Calculated properties

crystal  space group  case  functional  remark  theoretical smallest direct gap [eV]  expt.
cubic NaTaO3  -  +3% (001) biaxial strain, out-of-plane dimension fixed  HSE06@PBE  -  4.727  unstrained NaTaO3 (orthorhombic perovskite, Pnma): band gap 4.0 eV
rhombohedral Li8HfO6  #148  under biaxial strain of +2% in the (0001) plane  HSE06@PBE  -  6.887  -
cubic CsPbBr3  Pm-3m  -  HSE06@PBE  -  1.892  -
orthorhombic Hg2Zn3S4Se  #44  shear strain of +4.5% between the [100] and [010] directions  LDA (VWN)  -  0.306  -
zinc-blende AlP  F-43m  +2.25% biaxial strain in the (001) plane, other dimensions held  HSE  -  3.557  unstrained AlP (F-43m): smallest direct gap 3.62 eV
Cd2AsI  -  atomically thin sheet  HSE06@PBE  -  0.933  -
hexagonal AlBN2  #187  -  PBE+D3(BJ)  -  2.446  -
monoclinic CSi2N4  #11  -1% [010] uniaxial strain  RPBE  -  2.579  -
WPCl  -  atomically thin sheet  HSE06@PBE  doubtful: the step to a band edge, which was taken from another method's bands, may not hold here  1.640  -
monoclinic MgCdZn2Te4  #8  -  r²SCAN  -  1.767  -
trigonal WMoSSe3  #156  -  GGA-PBEsol  -  1.033  -
tetragonal Cs2Sn2Cl3Br3  #115  -  GGA-PBE  -  0.831  CsSnCl1.5Br1.5 (alloy, Pm-3m): band gap 2.26 eV (diffuse reflectance)
trigonal ordered HgSe0.5Te0.5  #156  +1.2% [11-20] uniaxial strain  DFT-LDA  doubtful: the gap is so narrow that the bands may be crossed or inverted  0.044  -
rhombohedral MgSnN2  #160  in the MgGeN2 lattice  HSE  -  1.335  unstrained MgSnN2 (alloy, Fm-3m): band gap 2.3 eV
GeSiAs2O  Cc  -  B3LYP  -  2.145  -
smithsonite (ZnCO3)  -  under biaxial strain of -3% in the (10-10) plane  mBJ  -  6.705  -